Computed values

| formula | symmetry | case | theory | volume [Å³/atom] | observed |
|---|---|---|---|---|---|
| SiSn | P6$_{3}$mc, no. 186 | - | PBE | 27.9 | - |
| RuO$_{2}$ (ruthenia) | P4$_{2}$/mnm, no. 136 | pressurized to 3 GPa | PBEsol | 10.2 | RuO2 (P42/mnm) at ambient pressure: volume 10.45 Å³/atom (diffraction) |
| rock-salt germanium(II) telluride | - | - | PBE | 27.1 | volume 26.81 Å³/atom (diffraction) |
| hcp Mg | P63/mmc | - | PBE | 22.8 | volume 23.79 Å³/atom (diffraction) |
| B2 GdMg | - | - | PBEsol | 27.0 | volume 27.96 Å³/atom (diffraction) |
| lithium cobalt tin oxide (Li$_{3}$Co$_{4}$SnO$_{8}$) | C2/m, no. 12 | - | PBE+U | 9.8 | - |
| hafnium zirconium nitride (HfZrN$_{2}$) | Pmma, no. 51 | ε$_{biax}$ = -3.6% in the (010) plane | PET-MAD-S 1.6 (machine-learned potential) | 11.1 | - |
| hafnium titanium niobium nitride (HfTi$_{2}$Nb$_{2}$N$_{5}$) | R3m, no. 160 | uniaxially strained by +2% along [0001] | MACE-MPA-0 (machine-learned potential) | 10.6 | - |